Simulation summary

[HSE06 hybrid DFT] ZnTlCl3 (Cc) (remark: doubtful: two programs disagree under PBEsol): lattice parameter b = 10.77 Å
[r2SCAN meta-GGA] GaCuMg6 (Amm2), manganese at the magnesium position (site 2 of 4), 1 out of 24 (remark: doubtful: the cells may differ in a second way, such as a distortion that only some of them made, so their differences needn't come from the stated change): lattice parameter b = 6.377 Å, c lattice constant = 10.13 Å
[r2SCAN meta-GGA] GaTi2Si2 (C2/m) (remark: doubtful): lattice parameter b = 5.571 Å
[r²SCAN+D3(BJ)] AgC4N3 (Ima2), B substituting for N (site 2 of 2), 16.7% B (remark: doubtful): lattice parameter b = 11.34 Å, c lattice constant = 5.412 Å, relative change in volume per atom = 5.653 %
[r²SCAN+rVV10] GeSbF5 (P1): lattice parameter b = 6.322 Å, c lattice constant = 7.102 Å, mass per unit volume = 4.554 g/cm3, average nearest-neighbor distance = 1.930 Å, average distance from Sb to its 5 nearest neighbors = 2.151 Å
[r2SCAN meta-GGA] SnPbSSe (C2/m): lattice parameter b = 4.242 Å, c lattice constant = 14.07 Å, average distance from Se to its 6 nearest neighbors = 3.038 Å
[r2SCAN meta-GGA] Hf4SiC2 (Cmcm) (remark: doubtful: two programs disagree under PBEsol): lattice parameter b = 11.10 Å, c lattice constant = 11.53 Å
[r2SCAN meta-GGA] GaAlSb2 (C222), Se substituting for Sb, 1 in 16: lattice parameter b = 7.587 Å, c lattice constant = 7.647 Å
[DFT (PBEsol)] V2MgO6 (C2/m): lattice parameter b = 3.463 Å; vs experimental value: a = 9.28, b = 3.501, c = 6.731 Å (powder, X-ray diffraction, on the paper's own axes)
[r2SCAN meta-GGA] Sn2Ba3O7 (Cmmm), sulfur at the oxygen position (site 4 of 4), 1 out of 14 (remark: doubtful): lattice parameter b = 23.95 Å, mean dopant–nearest-neighbour distance = 2.912 Å, relative change in volume per atom = 8.528 %
[HSE06 hybrid DFT] Bi2Ag2LiRb3 (Pm): lattice parameter b = 6.138 Å, c lattice constant = 6.964 Å, mass per unit volume = 4.973 g/cm3, average nearest-neighbor distance = 3.150 Å, average distance from Bi to its 2 nearest neighbors = 2.792 Å
[r2SCAN meta-GGA] AlTaF5 (C2/m): lattice parameter b = 6.292 Å, mass per unit volume = 5.915 g/cm3, average nearest-neighbor distance = 1.851 Å, average distance from Ta to its 6 nearest neighbors = 2.182 Å
[rVV10] PtTeS4 (P-1) (remark: doubtful): lattice parameter b = 6.660 Å
[r2SCAN meta-GGA] AgC2N3 (Pnma) (remark: doubtful): lattice parameter b = 3.540 Å; vs experimental value: a = 16.133, b = 3.612, c = 5.983 Å (diffraction, on the paper's own axes)
[DFT (PBEsol)] Mo2ZnO7 (P21), tungsten at the molybdenum position (site 1 of 2), doped with 25% tungsten (remark: doubtful): lattice parameter b = 8.532 Å